Calculated properties

Formula & Symmetry & Case & Theory & Remark & Result & observed \\
\hline
Rh4Zn3Sb & I4/mmm & - & LDA (VWN) & - & electronic density of states near the Fermi level (within about 0.2 eV) 0.224 states/eV per atom & - \\
P & Pa-3 & - & HSE06+D3(BJ) & - & calculated band gap 2.4 eV & P (black phosphorus (orthorhombic, layered), Cmce): band gap = 0.28 eV (12 K, FTIR reflectivity) \\
LaNi$_4$Ag & F$\bar{4}$3m & - & HSE06 & - & electronic density of states near the Fermi level (within about 0.2 eV) 0.537 states/eV per atom; arithmetic mean of the Voigt and Reuss shear moduli 50.18 GPa; Hill Young's modulus E$_H$ 132.9 GPa; stiffness matrix element C11 183.3 GPa; stiffness matrix element C12 97.09 GPa; stiffness matrix element C44 55.55 GPa & - \\
La$_2$W$_2$C$_3$ & C2/m & - & PET-OMat-S (machine-learned potential) & without LO-TO splitting & maximum zone-center phonon frequency (no LO-TO splitting) 697 cm^-1 & - \\
C$_5$H$_{10}$N$_2$Se$_2$ & C2/c & - & r2SCAN+D3(BJ) & - & cell volume per atom 10 Å3/atom & - \\
CaCoNi$_2$Ga$_4$ & R$\bar{3}$m & -0.75% (10$\bar{1}$0) biaxial strain & PBEsol & - & calculated band gap 0.0 eV & - \\
CsLuCl$_2$Br$_2$ & R3m & - & r2SCAN & - & length of lattice vector a 5.079 Å; cell length c 27.13 Å; mass per unit volume 4.426 g/cm^3; average distance from each atom to its closest neighbor 2.870 Å; d$_{min}$(Lu–first shell) 2.563 Å; longest Lu–neighbour distance in the first coordination sphere 2.980 Å & - \\
Ni$_4$Ag$_5$Cu & P4/mmm & - & EAM (force field) & - & cell volume per atom 15 Å3/atom & - \\